Computed values

We ran DFT-LDA on the copper tin oxide CuSn3O4 (Amm2) and found that its cell volume per atom is 16.4 Å3/atom.
We ran SevenNet-0 (machine-learned potential) on PdGaAl (F-43m) and found that its cell volume per atom is 17.6 Å3/atom.
We ran rev-vdW-DF2 on intermetallic MoCo2Au2 (P-3m1) and found that its cell volume per atom is 14.6 Å3/atom.
When B2Al4AsSb5 (P3m1) is calculated with PET-OMat-S (machine-learned potential), the cell volume per atom is 25.1 Å3/atom.
We ran HSE on Li2TlAsO4 (I-42m) and found that its cell volume per atom is 13.5 Å3/atom.
We ran GGA-PBEsol on Ti4PAsBiSb (P2/m) ((001) biaxial strain, ε = +3%) and found that its cell volume per atom is 19.2 Å3/atom.
When Ga2PSb (I-42d) is calculated with PET-OMAD-S+D3(BJ) (machine-learned potential), the cell volume per atom is 23.0 Å3/atom.
When Ge5C3 (Cm) ((001) biaxial strain, ε = +2%) is calculated with PET-OMat-S (machine-learned potential), the cell volume per atom is 15.2 Å3/atom.
When YSc5Se3S3 (Cm) is calculated with PET-OMat-S (machine-learned potential), the cell volume per atom is 19.8 Å3/atom.
When MgZnO2 (R3m) (-1.5% uniaxial strain along [11-20]) is calculated with GGA-PBEsol, the cell volume per atom is 11.8 Å3/atom.
When the cadmium mercury zinc sulfide Cd2Hg2ZnS5 (R3m) ((0001) biaxial strain, ε = +1.5%) is calculated with HSE, the cell volume per atom is 25.0 Å3/atom.
When intermetallic SrRhZn (P-6m2) is calculated with r²SCAN, the cell volume per atom is 23.0 Å3/atom.
When the strontium zirconium oxide Sr6ZrO8 (Fm-3m) is calculated with r²SCAN, the cell volume per atom is 17.4 Å3/atom.
When TiB2 (P6/mmm) is measured, the volume is 8.55 Å³/atom (diffraction). We ran WC on hexagonal TiB2 and found that its cell volume per atom is 8.5 Å3/atom.
Experimentally, unstrained SiS2 (I-42d) has a volume of 21.34 Å³/atom (diffraction). When tetragonal SiS2 (I-42d) (uniaxial strain ε = -0.5% along [100]) is calculated with GGA-PBEsol, the cell volume per atom is 21.6 Å3/atom.
When intermetallic MoSn2 (I4/mcm) is calculated with PET-OMat-S (machine-learned potential), the cell volume per atom is 21.1 Å3/atom.
When intermetallic CaRhSn3 (I4mm) is calculated with r²SCAN, the cell volume per atom is 24.9 Å3/atom.
When the titanium aluminum selenide TiAlSe (P4/nmm) is calculated with MACE-MPA-0 (machine-learned potential), the cell volume per atom is 17.6 Å3/atom.
We ran GGA-PBEsol on the barium oxide BaO (P63/mmc) (under 6 GPa) and found that its cell volume per atom is 22.5 Å3/atom.
We ran r²SCAN on the indium aluminum antimonide InAl3Sb4 (P-43m) and found that its cell volume per atom is 30.8 Å3/atom.
We ran r²SCAN on Sr2SbSnBi (P21/m) and found that its cell volume per atom is 37.6 Å3/atom.
We ran GGA-PBEsol on intermetallic Mg2In (I4/mmm) and found that its cell volume per atom is 22.6 Å3/atom.
When ZnSnPAs (R3m) is calculated with r²SCAN, the cell volume per atom is 24.0 Å3/atom.
When intermetallic NbCu5 (Cmmm) is calculated with GGA-PBEsol, the cell volume per atom is 12.5 Å3/atom.
When BaO2 (I4/mmm) is measured, the volume is 16.52 Å³/atom (diffraction). We ran r2SCAN+D3(BJ)+SOC on the barium oxide BaO2 (Immm) and found that its cell volume per atom is 18.1 Å3/atom.
We ran GGA-PBEsol on Zr5TaAl3C3 (Cm) and found that its cell volume per atom is 16.4 Å3/atom.
We ran r2SCAN+rVV10 on the manganese nickel oxide MnNi2O6 (P-31m) and found that its cell volume per atom is 9.9 Å3/atom.
We ran DFT-LDA on SiGe (I212121) and found that its cell volume per atom is 20.8 Å3/atom.
When intermetallic NbVW2 (F-43m) is calculated with rSCAN, the cell volume per atom is 15.7 Å3/atom.
When BaPdAgZn (R3m) is calculated with HISS+SOC, the cell volume per atom is 25.4 Å3/atom.
We ran HISS+SOC on the thallium cadmium rhodium chloride TlCdRhCl6 (P312) ((10-10) biaxial strain, ε = -0.5%) and found that its cell volume per atom is 28.6 Å3/atom.
We ran PET-MAD-S 1.6 (machine-learned potential) on AgAuCuSbSe4 (I-4) and found that its cell volume per atom is 25.6 Å3/atom.